Compound, Symmetry, Case, Method, Cell volume per atom [Å3/atom], expt.
tin carbide (Sn2C), No. 164, -, PET-OMAD-S (machine-learned potential), 22.2, -
CaGaN, P4/nmm, -0.8% biaxial strain in the (001) plane, DFT-PBEsol, 15.4, unstrained CaGaN (P4/nmm): volume = 16.05 Å³/atom (diffraction)
Zn2Cd3S3Se2, No. 160, -, SevenNet-l3i5 (machine-learned potential), 25.2, -
TiSnS4, Imma, -, DFT-PBEsol, 21.1, -